Q: What does PBE+U give for Rb2Ni2Si2O7 in P-31m?
A: The lattice constant a is 5.204 Å and the lattice constant c is 6.694 Å.

Task: estimate the DFT-PBE result for tetragonal LaMnGe2 in I41/amd, tetragonal.
Answer: lattice constant a 4.190 Å and lattice constant c 38.30 Å

Q: What does DFT-PBEsol give for trigonal SnCd2Se2Te in P3m1, trigonal (1.5 GPa)?
A: The lattice constant a is 4.120 Å, the lattice constant c is 10.01 Å, the density is 7.103 g/cm³, the mean distance to the nearest neighbour is 2.864 Å, the shortest distance from Se to its first shell of neighbours is 2.815 Å and the longest distance from Se to its first shell of neighbours is 2.936 Å.

Q: What does DFT-PBE give for orthorhombic Cd7S3Se2Te2 in Imm2, orthorhombic (+1% biaxial strain parallel to (010))?
A: The lattice constant a is 4.431 Å, the lattice constant b is 30.53 Å, the lattice constant c is 6.235 Å, the density is 5.104 g/cm³, the mean distance to the nearest neighbour is 2.647 Å and the shortest distance from S to its first shell of neighbours is 2.576 Å.

In the lab, LaRh2Ge2 (CeAl2Ga2 type, I4/mmm) at ambient pressure shows a = 4.184, c = 10.541 Å.
Q: What does DFT (LDA) give for tetragonal LaRh2Ge2 in I4/mmm, tetragonal (8 GPa)?
A: The lattice constant a is 4.062 Å, the lattice constant c is 10.25 Å, the density is 9.617 g/cm³, the mean distance to the nearest neighbour is 2.554 Å and the mean distance from the Rh site to its 4 nearest neighbours is 2.408 Å.

Task: estimate the DFT-r2SCAN result for orthorhombic ordered Ta0.75Nb0.25Ru in Pmmm, orthorhombic (3 GPa).
Answer: lattice constant a 3.043 Å, lattice constant b 6.086 Å, lattice constant c 6.775 Å, density 13.76 g/cm³, mean distance to the nearest neighbour 2.703 Å and shortest distance from Nb to its first shell of neighbours 2.813 Å

When Be (P63/mmc) is measured, a = 2.29, c = 3.58 Å (hexagonal) and the density is 1.85 g/cm³ (HCP, 298 K).
Q: What does DFT-PBEsol give for hexagonal Be in P63/mmc, hexagonal?
A: The lattice constant a is 2.257 Å, the lattice constant c is 3.562 Å, the density is 1.905 g/cm³, the mean distance to the nearest neighbour is 2.207 Å, the shortest distance from Be to its first shell of neighbours is 2.207 Å and the longest distance from Be to its first shell of neighbours is 2.257 Å.

Experiment gives LaAgOS (P4/nmm) a density of 6.3 g/cm³ (directly measured, not from X-ray cell, measured density).
Task: estimate the DFT-PBE result for trigonal LaAgOS in P3m1, trigonal.
Answer: lattice constant a 4.201 Å, lattice constant c 5.869 Å, density 5.457 g/cm³, mean distance to the nearest neighbour 2.426 Å, shortest distance from Ag to its first shell of neighbours 2.426 Å and longest distance from Ag to its first shell of neighbours 2.426 Å

Task: estimate the DFT-PBE result for monoclinic MgMnOSe in Pm, monoclinic (+1% biaxial strain parallel to (010)).
Answer: lattice constant a 6.333 Å, lattice constant b 3.298 Å, lattice constant c 6.534 Å, density 4.638 g/cm³, mean distance to the nearest neighbour 2.275 Å and shortest distance from Mg to its first shell of neighbours 2.156 Å

Task: estimate the PBE+U result for rhombohedral Sr3CoAlO6 in R-3c, rhombohedral.
Answer: lattice constant a 9.596 Å and lattice constant c 10.50 Å

Q: What does DFT (LDA) give for orthorhombic PtNiSi2 in Pmc21, orthorhombic (+1% biaxial strain parallel to (010))?
A: The lattice constant a is 3.459 Å, the lattice constant b is 5.696 Å, the lattice constant c is 5.393 Å, the density is 9.688 g/cm³, the mean distance to the nearest neighbour is 2.306 Å and the shortest distance from Si to its first shell of neighbours is 2.281 Å.

When W2FeB2 (P4/mbm) is measured, a = 5.69, c = 3.162 Å.
Task: estimate the DFT-PBE result for tetragonal W2FeB2 in P4/mbm, tetragonal.
Answer: lattice constant a 5.761 Å and lattice constant c 3.180 Å

Task: estimate the DFT-PBEsol result for monoclinic Pd3Cd3Sb2 in Pm, monoclinic.
Answer: lattice constant a 5.423 Å, lattice constant b 4.473 Å, lattice constant c 6.591 Å, density 9.726 g/cm³, mean distance to the nearest neighbour 2.740 Å and β of the conventional cell 106.0 °

Task: estimate the DFT-PBE result for VCrSe2 in C2/m (+1.2% uniaxial strain along [010]).
Answer: lattice constant a 6.221 Å, lattice constant b 3.913 Å, lattice constant c 5.977 Å, density 5.958 g/cm³, mean distance to the nearest neighbour 2.573 Å and shortest distance from Cr to its first shell of neighbours 2.559 Å

Q: What does DFT-PBEsol give for rhombohedral ordered InP0.5Sb0.5 in R-3m, rhombohedral (+3% biaxial strain parallel to (0001))?
A: The lattice constant a is 4.049 Å, the lattice constant c is 20.49 Å, the density is 6.545 g/cm³, the mean distance to the nearest neighbour is 2.833 Å, the shortest distance from P to its first shell of neighbours is 2.764 Å and the longest distance from P to its first shell of neighbours is 2.764 Å.

Task: estimate the DFT-PBEsol result for orthorhombic GaAlO3 in Pmn21, orthorhombic.
Answer: lattice constant a 3.060 Å, lattice constant b 4.690 Å, lattice constant c 9.870 Å, density 3.393 g/cm³, mean distance to the nearest neighbour 1.743 Å and shortest distance from Al to its first shell of neighbours 1.682 Å

Q: What does DFT-PBEsol give for CdZnSe2 in P63mc (+3% biaxial strain in the (0001) plane)?
A: The lattice constant a is 4.253 Å, the lattice constant c is 13.37 Å, the density is 5.321 g/cm³, the mean distance to the nearest neighbour is 2.516 Å, the shortest distance from Se to its first shell of neighbours is 2.446 Å and the longest distance from Se to its first shell of neighbours is 2.636 Å.

Task: estimate the DFT-PBEsol result for orthorhombic AlB2N2P in Imm2, orthorhombic (-1.2% biaxial strain parallel to (001)).
Answer: lattice constant a 2.527 Å, lattice constant b 4.167 Å, lattice constant c 14.60 Å, density 2.324 g/cm³, mean distance to the nearest neighbour 1.594 Å and shortest distance from Al to its first shell of neighbours 1.860 Å

When Sr2Bi (I4/mmm) is measured, a = 5.01, c = 17.68 Å (La2Sb type, X-ray diffraction) and the density is 5.75 g/cm³ (La2Sb type, X-ray diffraction).
Q: What does DFT-PBEsol give for tetragonal Sr2Bi in I4/mmm, tetragonal?
A: The lattice constant a is 5.039 Å, the lattice constant c is 17.90 Å, the density is 5.614 g/cm³ and the mean distance to the nearest neighbour is 3.402 Å.

Task: estimate the DFT-PBEsol result for WMo5C6 in Amm2 (-1% uniaxial strain along [001]).
Answer: lattice constant a 5.629 Å, lattice constant b 2.908 Å, lattice constant c 14.88 Å, density 10.03 g/cm³, mean distance to the nearest neighbour 2.175 Å and shortest distance from Mo to its first shell of neighbours 2.174 Å

Q: What does DFT-PBE give for a sheet of NbWReS6 (-0.5% uniaxial strain in its plane, at right angles to a shortest lattice vector)?
A: The lattice constant a is 3.211 Å, the lattice constant b is 16.57 Å, the mean distance to the nearest neighbour is 2.409 Å, the height between the outermost atoms is 3.215 Å, the shortest distance from Nb to its first shell of neighbours is 2.453 Å and the longest distance from Nb to its first shell of neighbours is 2.463 Å.

Q: What does DFT-r2SCAN give for orthorhombic HfNb3O8 in Immm, orthorhombic (+3.6% biaxial strain parallel to (010))?
A: The lattice constant a is 6.274 Å, the lattice constant b is 6.691 Å, the lattice constant c is 7.216 Å, the density is 6.416 g/cm³, the mean distance to the nearest neighbour is 2.052 Å and the shortest distance from O to its first shell of neighbours is 2.021 Å.

Task: estimate the DFT-r2SCAN result for Ta2NbC3 in P-6m2 (remark: doubtful: the k-mesh, or the interpolation on it, may be too coarse).
Answer: lattice constant a 3.711 Å, lattice constant c 13.21 Å, mean distance to the nearest neighbour 2.143 Å, shortest distance from C to its first shell of neighbours 2.143 Å and longest distance from C to its first shell of neighbours 2.208 Å

When Al2SiO5 (P-1) is measured, a = 7.126, b = 7.852, c = 5.572 Å (single crystal, single-crystal X-ray diffraction, on the paper's own axes). When Al2SiO5 (kyanite, P-1) at ambient pressure is measured, the density is 3.6 g/cm³.
Task: estimate the DFT-r2SCAN result for kyanite (Al2SiO5) in P-1 (at 3 GPa).
Answer: lattice constant a 5.539 Å, lattice constant b 7.086 Å, lattice constant c 7.813 Å, density 3.727 g/cm³, mean distance to the nearest neighbour 1.713 Å and shortest distance from Si to its first shell of neighbours 1.620 Å